DFT results

## B2Co3Zr (space group No. 191), uniaxially strained by -1% along [11-20]
DFT (r2SCAN) results
mean density of states in a window of roughly ±0.2 eV centred on EF: 0.477 states/eV per atom
strain energy Es: 1.002 meV/atom
stress along the uniaxial loading direction (positive for tension): -3.424 GPa

## AuSn2 (space group No. 139)
DFT (PBE) results
volume: 25 Å3/atom
experiment: AuSn2 (Pbca): volume 23.88 Å³/atom (diffraction)

## WAlN2 (space group P3m1)
SevenNet-0 (machine-learned potential) results
volume: 12 Å3/atom

## Al2GaP2Sb (space group No. 44), lattice parameters set to GaAl2P2As values
DFT (PBEsol) results
bulk modulus B: 102 GPa